Simulation summary

indium zirconium selenide In2ZrSe3 (P21/m)
functional: r2SCAN+rVV10
formation energy per atom: -1.0 eV per atom

BiVCl6 (R-3)
functional: DFT (r2SCAN)
formation energy per atom: -1.3 eV per atom

2H-TaS2 (P63/mmc)
functional: HSE06+D3(BJ)
formation energy per atom: -1.3 eV per atom
measured: formation enthalpy = -354 kJ/mol (powder, Kubaschewski's thermochemical tables)

BaPd3Ge (Imma)
functional: DFT (PBEsol)
formation energy per atom: -0.6 eV per atom

Mo2 Re2 S5 Te3 (P3m1)
functional: mBEEF
remark: doubtful: it includes the strain energy of another functional's geometry
formation energy per atom: -0.3 eV per atom

As1 Ga7 P2 Sb4 (R3m)
functional: PET-OMAD-S (machine-learned potential)
formation energy per atom: -0.2 eV per atom

CoSnCl6 (R-3)
functional: DFT (PBEsol)
formation energy per atom: -0.8 eV per atom

Rb3MnCl5 (I4/mcm)
functional: DFT (PBEsol)
formation energy per atom: -1.7 eV per atom

RbCuInF6 (P312)
functional: DFT (r2SCAN)
formation energy per atom: -2.5 eV per atom

I1 Mg1 P1 Zn1 (Pmm2)
functional: DFT (PBEsol)
formation energy per atom: -0.5 eV per atom

Dy-Ag-Cu compound DyAgCu4 (F-43m)
functional: DFT (PBEsol)
formation energy per atom: -0.2 eV per atom

FeS (P63/mmc)
functional: DFT (PBEsol)
formation energy per atom: -0.4 eV per atom
measured: FeS (α, iron-rich pyrrhotite): formation enthalpy = -100 kJ/mol

La-Y-Cu-Ni compound LaYCu2Ni2 (P-3m1)
functional: PET-OMat-S (machine-learned potential)
formation energy per atom: -0.3 eV per atom

S2 Sc2 Se1 (R-3m)
functional: DFT-LDA
formation energy per atom: -2.1 eV per atom

La-Rh-Cu compound La4RhCu3 (Pmm2)
functional: DFT (PBEsol)
formation energy per atom: -0.3 eV per atom

As2 Ba2 Cd2 O1 (I4/mmm)
functional: DFT (r2SCAN)
formation energy per atom: -1.1 eV per atom

Ru-Co-Ag compound Ru2Co3Ag3 (Pmm2)
functional: DFT (r2SCAN)
remark: doubtful: it includes the strain energy of another functional's geometry
formation energy per atom: 0.5 eV per atom

Pb2ZnTcO6 (I4/m)
functional: DFT (r2SCAN)
remark: doubtful: a missing or small moment may come from starting with too little spin, or none
formation energy per atom: -1.5 eV per atom

scandium nitride Sc2N3 (P-3m1)
functional: PET-OMat-S (machine-learned potential)
formation energy per atom: -0.6 eV per atom

Ga2AlAs3 (C222)
functional: PET-OMat-S (machine-learned potential)
formation energy per atom: -0.4 eV per atom

strontium magnesium antimonide SrMgSb (I4/mmm)
functional: hybrid DFT (HSE06)
remark: doubtful: it includes the strain energy of another functional's geometry
formation energy per atom: -0.8 eV per atom

S5 Te1 W2 Zr1 (P3m1)
functional: PET-OMat-S (machine-learned potential)
remark: doubtful: it includes the strain energy of another functional's geometry
formation energy per atom: -0.8 eV per atom

calcium scandium selenide Ca2Sc3Se6 (C2/m)
functional: hybrid DFT (HSE06)
formation energy per atom: -2.0 eV per atom

Zr-Ga compound Zr3Ga4 (Immm)
functional: SevenNet-l3i5 (machine-learned potential)
formation energy per atom: -0.6 eV per atom

WCr3P6Sb2 (Cm)
functional: OFR2
remark: doubtful: it includes the strain energy of another functional's geometry
formation energy per atom: -0.2 eV per atom

calcium manganese phosphide CaMn2P2 (I4/mmm), spins ferromagnetic
functional: DFT (PBEsol)
formation energy per atom: -0.9 eV per atom

Sr2Sc2O5 (P4/mmm)
functional: hybrid DFT (HSE06)
remark: doubtful: it includes the strain energy of another functional's geometry
formation energy per atom: -3.3 eV per atom

HfTiTa2Si8 (P2)
functional: DFT (PBEsol)
formation energy per atom: -0.6 eV per atom

Zr2AuZn3 (R-3m)
functional: DFT (r2SCAN)
formation energy per atom: -0.4 eV per atom

Pd5Cu (P4/mmm)
functional: MACE-MPA-0 (machine-learned potential)
formation energy per atom: 0.0 eV per atom

francium rubidium sodium antimonide FrRbNaSb (P-3m1)
functional: DFT (r2SCAN)
formation energy per atom: -0.5 eV per atom

Mo2CrN (P63/mmc)
functional: DFT (PBEsol)
formation energy per atom: 0.0 eV per atom